First-principles data

In experiments on Si3N4 (Fd-3m), the band gap is 5.05 eV (γ, spinel, direct). Calculations on γ-Si$_{3}$N$_{4}$ (r²SCAN-relaxed geometry) with PBE0 yield a calculated minimum vertical gap between the valence and conduction bands of 5.54 eV.

Calculations on BiCuOSe in P4/nmm (r²SCAN-relaxed geometry) with PBEsol-1/2 yield a calculated minimum vertical gap between the valence and conduction bands of 1.54 eV.

With B3LYP, we obtain for Cs$_{2}$ZnGe$_{3}$S$_{8}$ in P2$_{1}$/c (remark: it relaxed far from the starting structure) a calculated minimum vertical gap between the valence and conduction bands of 3.66 eV.

Experiment gives RbSc(SeO3)2 (P63mc) an optical gap of 4.9 eV (298 K, UV-vis diffuse reflectance). Calculations on RbSc(SeO$_{3}$)$_{2}$ in P6$_{3}$mc (r²SCAN-relaxed geometry) with CAM-B3LYP yield a calculated minimum vertical gap between the valence and conduction bands of 9.15 eV.

With r2SCAN0, we obtain for A-type Pr$_{2}$O$_{3}$ in P$\bar{3}$m1 (r²SCAN-relaxed geometry) (remark: 4f levels left out) a calculated minimum vertical gap between the valence and conduction bands of 6.56 eV.

When KGaSnSe4 (γ, cubic, Pa-3) is measured, the band gap is 2.1 eV. With r2SCANh, we obtain for KGaSnSe$_{4}$ in I222 a calculated minimum vertical gap between the valence and conduction bands of 2.75 eV.

Experimentally, CuAlS2 (I-42d) has a band gap of 3.6 eV (direct). With B3LYP, we obtain for chalcopyrite CuAlS2 in I-42d (on the r2SCAN structure) a calculated minimum vertical gap between the valence and conduction bands of 3.55 eV.

With r2SCAN0, we obtain for La$_{3}$CuO$_{2}$S$_{3}$ in Pnma a calculated minimum vertical gap between the valence and conduction bands of 2.76 eV.

When InAs (F-43m) is measured, the band gap is 0.36 eV (zinc blende). Calculations on InAs with HSEsol yield a calculated minimum vertical gap between the valence and conduction bands of 0.41 eV.

Calculations on orthorhombic Bi$_{2}$WO$_{6}$ in Pca2$_{1}$ (r²SCAN-relaxed geometry) with G0W0@r2SCAN yield a calculated minimum vertical gap between the valence and conduction bands of 3.73 eV.

Measurements on SbSBr (Pnma) find a band gap of 2.2 eV (single crystal, photoconductivity spectrum). Calculations on SbSBr in Pnma (structure from r2SCAN with the rVV10 vdW correction) with DD-r2SCANH with spin-orbit coupling yield a calculated minimum vertical gap between the valence and conduction bands of 2.70 eV.

Calculations on Ca$_{2}$AlTaO$_{6}$ in P2$_{1}$/c with HSE06, corrected for spin-orbit coupling yield a calculated minimum vertical gap between the valence and conduction bands of 5.92 eV.